ZnK2S2 (Ibam) was studied in HSE, where its mean atomic volume equals 26.6 Å³ per atom.
ZrBa2GeO6 (Fm-3m) was studied in HSE, where its calculated VBM–CBM gap equals 5.70 eV.
Within HSE, lithium indium diselenide (I-42d) (at the lattice parameters of LiGaSe2) is found to have a calculated VBM–CBM gap of 2.76 eV. When unstrained LiInSe2 (orthorhombic, Pna21) is measured, the band gap is 2.86 eV (direct).
Within GGA-PBEsol, CsSiSe3 (P-1) is found to have a transverse elastic wave velocity in the polycrystal of 1.229 km s⁻¹ and a Debye temperature from elastic constants of 129.4 K.
PdSrP (I41md) (-1% strain applied along the [100] axis) was studied in MS2, where its near-Fermi-level density of states (DOS, window half-width ≈ 0.2 eV) equals 0.416 states/eV per atom, its energy difference ΔE with respect to the unstrained lattice equals 0.699 meV atom⁻¹ and its uniaxial stress σ (positive in tension) equals -0.878 GPa.
Al3PAsSb (Cm) was studied in PET-OMat-S (machine-learned potential), where its E_f equals -0.39 eV atom⁻¹.
RuOsP4 (P2/m) (at the lattice parameters of OsRuAs4) was studied in GW (G₀W₀@HSE06), where its calculated VBM–CBM gap equals 1.06 eV.
Within HSE, scandium niobate (C2/c) (at the lattice parameters of LuNbO4) is found to have a calculated lowest direct bandgap of 4.974 eV. As measured, unstrained ScNbO4 (monoclinic wolframite-type, P2/c) has a band gap of 4.8 eV (powder, UV-vis diffuse reflectance).
CdCaF4 (Pmmn) (2/2 superlattice) was studied in PET-MAD-S 1.6 (machine-learned potential), where its E_f equals -3.40 eV atom⁻¹.
Within HSE, boron nitride (F-43m) (-1.5% strain applied along the [111] axis) is found to have a calculated lowest direct bandgap of 10.39 eV. Experiment gives BN (hexagonal (layered), P63/mmc) a smallest direct gap of 6.42 eV (film, 300 K, photocurrent excitation spectroscopy).
Within LAK, Hg2SnGeAs4 (I-4) (remark: doubtful: it includes the strain energy of another functional's geometry) is found to have an E_f of 0.09 eV atom⁻¹.
PtSe (P42/mmc) was studied in DFT-LDA, where its near-Fermi-level density of states (DOS, window half-width ≈ 0.4 eV) equals 0.243 states/eV per atom.
Within PET-OMat-S (machine-learned potential), HfLu2N3 (P-3m1) (at the lattice parameters of Y2HfN3) (remark: without LO-TO splitting) is found to have a highest Γ-point phonon frequency of 478 1/cm.
Within PET-MAD-S 1.6 (machine-learned potential), NH4At (Imm2) ((001) plane strained biaxially by -1%) is found to have an energy difference ΔE with respect to the unstrained lattice of 0.192 meV atom⁻¹ and an average in-plane stress (σxx + σyy)/2 (tensile > 0) of -0.174 GPa.
TiZrC (C2/m) was studied in GGA-PBEsol, where its electrical resistivity at 300 K equals 29.4 μΩ-cm.
Mo3Al2GaSb3 (Fmm2) was studied in vdW-DF, where its E_f equals 0.09 eV atom⁻¹.
NiWO4 (P2/c) (-3% biaxial strain in the (100) plane) was studied in GGA-PBEsol (remark: not the ground state), where its softest optical mode frequency at q = 0 (negative if unstable) equals 103.3 1/cm.
Sc2O2Se (P-3m1) was studied in GGA-PBEsol, where its reciprocal of the direction-averaged inverse hole effective mass equals 0.452 m₀, its G_VRH equals 75.02 GPa, its polycrystalline Young's modulus (Hill) equals 190.4 GPa, its second-order elastic constant C11 equals 224.5 GPa and its second-order elastic constant C12 equals 95.86 GPa.
AlB2N3 (I-4m2) (+1% biaxial strain in the (001) plane) was studied in r²SCAN, where its mean atomic volume equals 7.4 Å³ per atom.
RuCa2H6 (Fm-3m) was studied in optB88-vdW, where its calculated lowest direct bandgap equals 2.475 eV.
TaMo5 (Cmmm) was studied in EAM (force field), where its mean atomic volume equals 15.9 Å³ per atom.
MgCu5 (P6/mmm) was studied in r²SCAN, where its mass density equals 6.977 g/cm3, its ⟨dNN⟩ equals 2.487 Å, its unit-cell edge length a equals 4.817 Å, its length of lattice vector c equals 4.051 Å and its average distance from the Mg site to its 6 nearest neighbors equals 2.781 Å.
Within r²SCAN, AgWTaTi (P4mm) is found to have a mass density of 12.77 g/cm3, a ⟨dNN⟩ of 2.757 Å, a unit-cell edge length a of 3.264 Å, a length of lattice vector c of 6.350 Å and an average distance from the Ag site to its 8 nearest neighbors of 2.874 Å.
Zn3ZrSc2 (P4/mmm) was studied in vdW-DF-C09 (remark: doubtful: it includes the strain energy of another functional's geometry), where its E_f equals -0.40 eV atom⁻¹.
SrLi2O2 (P-3m1) was studied in AFQMC, where its cohesion energy equals 4.437 eV atom⁻¹.
Within r²SCAN, strontium aluminum niobate (P4/mmm) is found to have a mean atomic volume of 12.0 Å³ per atom.
Within r²SCAN, TiIrSb (F-43m) (on the lattice of TiIrBi) is found to have a ⟨dNN⟩ of 2.716 Å and an average distance from the Sb site to its 4 nearest neighbors of 2.716 Å.
Within HSE, NbYS4 (P2/c) is found to have a mean atomic volume of 21.6 Å³ per atom.
Al4Ti2Sc (I4/mmm) was studied in PET-OMAD-S (machine-learned potential) (remark: without LO-TO splitting), where its highest Γ-point phonon frequency equals 374 1/cm.
Within PET-OMat-S (machine-learned potential), Au4Si (I-42m) (remark: without LO-TO splitting) is found to have a highest Γ-point phonon frequency of 297 1/cm.
barium peroxide (Cmcm) (-1.2% strain applied along the [010] axis) was studied in GGA-PBEsol, where its mean atomic volume equals 19.8 Å³ per atom. Experimentally, unstrained BaO2 (I4/mmm) has a volume of 16.52 Å³/atom (diffraction).
Within r2SCAN+rVV10, PdBa2Ge (R3m) is found to have an E_f of -0.65 eV atom⁻¹.